First-principles data

crystal & symmetry & system & experimental value & functional & volume per atom [Å^3/atom] \\
\hline
MnCoB$_2$ & P2$_1$/m & - & - & DFT-PBEsol & 7.9 \\
Fe$_3$NiSi$_8$ & Pmmm & - & - & DFT-PBE & 13.1 \\
WSSe & P-3m1 & uniaxial strain ε = +1% along [11-20] & - & GFN1-xTB (tight binding) & 18.1 \\
cubic HfO$_2$ & - & - & volume 11.15 Å³/atom (diffraction) & DFT-PBE & 11.0 \\
CaMgAsI & Pmm2 & +1% (001) biaxial strain & - & PBE+D3(BJ) & 36.1 \\
Fe7Co4Ni3 & P4/mmm & -2.25% uniaxial strain along [001] & - & CHGNet 0.3.0 (machine-learned potential) & 11.3 \\
ordered HgS$_{0.5}$Te$_{0.5}$ & P3m1 & - & - & Stillinger-Weber (force field) & 29.0 \\
SnSSe & P63mc & - & - & PBE+D3 & 25.2 \\